Calculated properties

Q: What does HSE06@PBE give for TlI (F$\bar{4}$3m, #216)?
A: The calculated minimum vertical band gap is 3.480 eV.
In experiments on TlI (Cmcm), the band gap is 2.8 eV.

Q: What does HSE06@PBE give for cubic Cs3Sb (Fm-3m) (-2% uniaxial strain along [110])?
A: The calculated minimum vertical band gap is 1.547 eV.
In the lab, unstrained Cs3Sb (alloy, Fd-3m) shows a band gap of 1.6 eV (300 K).

Q: What does GGA-PBE give for MgSnZn$_{2}$O$_{4}$ (P$\bar{4}$2m, #111) (at 12 gigapascals)?
A: The calculated minimum vertical band gap is 0.952 eV.

Q: What does GW (G₀W₀@PBE) give for MgGeN$_{2}$ (P3m1, #156) (+1% isotropic strain within the (0001) plane)?
A: The calculated minimum vertical band gap is 0.845 eV.
When MgGeN2 (Pna21) is measured, the band gap is 4.28 eV (film, optical transmittance).

Task: estimate the MS2 result for B3 ZnO.
Answer: calculated minimum vertical band gap 0.618 eV
In experiments on it, the band gap is 3.27 eV (zinc blende).

Q: What does GGA-PBEsol give for beta-Si$_{3}$N$_{4}$ (initialized in the P63/m phase)?
A: The calculated minimum vertical band gap is 4.311 eV.
As measured, Si3N4 (Fd-3m) has a band gap of 5.05 eV.

Q: What does GGA-PBE give for SnGeSi$_{2}$O$_{8}$ (P1, #1) (under uniaxial strain of +1.5% in the [001] direction, other dimensions fixed)?
A: The calculated minimum vertical band gap is 3.250 eV.

Task: estimate the GGA-PBEsol result for a free-standing 2D crystal of NbSeI$_{2}$ (biaxial in-plane strain ε = +2.4%).
Answer: calculated minimum vertical band gap 0.733 eV

Task: estimate the r²SCAN result for SrPbTi2O6 (P4/mmm) (-1% biaxial strain in the (001) plane).
Answer: calculated minimum vertical band gap 2.443 eV

Task: estimate the HSE result for β-CuCl ([1$\bar{1}$00] axis strained uniaxially by +1%).
Answer: calculated minimum vertical band gap 2.367 eV
In experiments on unstrained CuCl (F-43m), the band gap is 3.31 eV.

Task: estimate the GGA-PBE result for CdZn4S5 (R3m).
Answer: calculated minimum vertical band gap 1.667 eV
Experimentally, CdZn4S5 (alloy, F-43m) has a band gap of 3.25 eV (film, 190 nm, optical absorption).

Q: What does GGA-PBE give for Sr$_{2}$CP$_{2}$Cl$_{2}$ (C2/m, #12) (ε$_{biax}$ = -3% in the (001) plane, all other strains zero)?
A: The calculated minimum vertical band gap is 1.647 eV.

Task: estimate the r2SCAN+D3(BJ) result for B6N5As (P-6m2).
Answer: calculated minimum vertical band gap 0.464 eV

Q: What does PBE0@PBE give for HfS2 (P63mc)?
A: The calculated minimum vertical band gap is 3.576 eV.

Task: estimate the HSE06@PBE result for GaAlBN3 (P3m1).
Answer: calculated minimum vertical band gap 4.796 eV

Q: What does HSEsol give for AsGa2AlN4 (Pm) (remark: doubtful: the step to a band edge, which was taken from another method's bands, may not hold here)?
A: The calculated minimum vertical band gap is 1.703 eV.